First-principles data

DFT (PBEsol) run on tetragonal Hf₅MnRh₄ intermetallic in P4/mmm, (110) slab, t_film = 9.0 Å finished: workfunction = 4.15 eV
HISS run on tetragonal PtCu₂Al intermetallic in I4̄m2, (100) slab, t_film = 3.7 Å finished: workfunction = 4.60 eV
HSE06 hybrid DFT run on rhombohedral AuAg₃In intermetallic in R3m, (112̄0) slab, t_film = 10.4 Å finished: workfunction = 4.10 eV
HSE06 hybrid DFT run on tetragonal W₂VGeSi₅ in I4mm, (110) slab, t_film = 6.8 Å finished: workfunction = 4.30 eV
r2SCAN+SOC run on Mg3Y3PtSi2 in P-62m, (10-10) surface, 12.4 Å film finished: workfunction = 2.90 eV
HSE06 hybrid DFT run on Sc₂CoGa intermetallic, (110) slab, thickness of about 9 Å, with substitution of the outermost Ga by Cu finished: workfunction = 3.52 eV
r2SCAN meta-GGA run on monoclinic Hf₂NbVN₄ (hafnium niobium vanadium nitride) in Cm, (010) slab, t_film = 7.8 Å finished: workfunction = 3.55 eV
r2SCAN meta-GGA run on orthorhombic Ni₈Sn₂Sb (nickel tin antimonide) in Immm, (001) slab, t_film = 10.9 Å finished: workfunction = 4.55 eV
r2SCAN meta-GGA run on TiVWMn in F-43m, (110) surface, 4.2 Å film finished: workfunction = 4.46 eV
HSEsol run on rhombohedral IrCo₂NiGa₄ intermetallic in R3̄m, (101̄0) slab, t_film = 4.7 Å (remark: doubtful) finished: workfunction = 4.53 eV
rev-vdW-DF2 run on orthorhombic Pt₂GeBi in Pbcm, (010) slab, t_film = 10.9 Å finished: workfunction = 4.43 eV
r2SCAN+SOC run on AgAl in P4/mmm, (110) surface, 10.1 Å film finished: workfunction = 4.38 eV
vdW-DF3-opt2 run on hexagonal Mo₂GaB (molybdenum gallium boride) in P6₃/mmc, (112̄0) slab, t_film = 7.7 Å finished: workfunction = 4.42 eV
HSE06 hybrid DFT run on BaPdAs (barium palladium arsenide), (112̄0) slab, thickness of about 9 Å, with substitution of the outermost Pd by Ni finished: workfunction = 3.12 eV
DFT-LDA run on hexagonal titanium(IV) telluride (TiTe₂) in P6₃mc, ultrathin sheet, 2 layers thick (remark: doubtful: the result may have an error that comes from the set-up or the analysis) finished: workfunction = 5.19 eV; vs experiment: TiTe2 (1T-CdI2 type, P-3m1): work function = 5.5 eV ((001) face, very-low-energy electron diffraction)
DFT (PBEsol) run on rhombohedral CoNiAl₆ intermetallic in R3m, (112̄0) slab, t_film = 6.9 Å finished: workfunction = 4.17 eV
DFT (PBEsol) run on Sr4In2Ga in R-3m, (10-11) surface, 4.8 Å film finished: workfunction = 2.48 eV
r2SCAN+D3(BJ) run on orthorhombic Pd₅CuGa₆ intermetallic in Cmmm, (010) slab, t_film = 6.5 Å finished: workfunction = 4.76 eV
DFT (PBEsol) run on monoclinic Ag₂Te₂S in C2/m, (010) slab, t_film = 6.4 Å finished: workfunction = 4.92 eV
DFT (PBEsol) run on monoclinic PdAu₂Sn₂Sb₂ (palladium gold tin antimonide) in C2/m, (110) slab, t_film = 3.9 Å finished: workfunction = 4.37 eV
AM05 run on HfTiPt₂Se₈ (hafnium titanium platinum selenide), gallium at the platinum position (GaPt) (site 1 of 2) in a sheet, 1 out of 4 finished: workfunction = 5.50 eV
r2SCAN meta-GGA run on Au₅Cu₄ intermetallic, (001) slab, thickness of about 7 Å, with substitution of the outermost Au by Zn finished: workfunction = 4.16 eV
WC run on tetragonal Mg₂RhAu intermetallic in P4/mmm, (110) slab, t_film = 9.1 Å (remark: doubtful) finished: workfunction = 4.13 eV
DFT (PBEsol) run on cubic CaPtPdIn intermetallic in F4̄3m, (110) slab, t_film = 7.1 Å finished: workfunction = 3.49 eV
r2SCAN meta-GGA run on hexagonal LaRhGa intermetallic in P6₃/mmc, (112̄0) slab, t_film = 4.4 Å finished: workfunction = 2.96 eV
r2SCAN meta-GGA run on CaTaGe in P4/nmm, (101) surface, 14.3 Å film finished: workfunction = 2.40 eV
r2SCAN+D3(BJ) run on Sr8MgIn2 in Immm, (001) surface, 16.1 Å film finished: workfunction = 2.88 eV
DFT (PBEsol) run on cubic HfTiMoCo intermetallic in F4̄3m, (110) slab, t_film = 6.6 Å finished: workfunction = 4.46 eV
DFT (PBEsol) run on tetragonal LaPd₄In₂ intermetallic in I4/mmm, (101) slab, t_film = 4.4 Å finished: workfunction = 4.44 eV
DFT (PBEsol) run on rhombohedral FePtPdNi intermetallic in R3m, (112̄0) slab, t_film = 6.7 Å finished: workfunction = 4.74 eV
DFT (PBEsol) run on tetragonal Mg₄Au₃Ga intermetallic in P4/mmm, (110) slab, t_film = 9.3 Å finished: workfunction = 3.96 eV
DFT (PBEsol) run on Ni6Cu5Al in Immm, (001) surface, 5.3 Å film finished: workfunction = 4.98 eV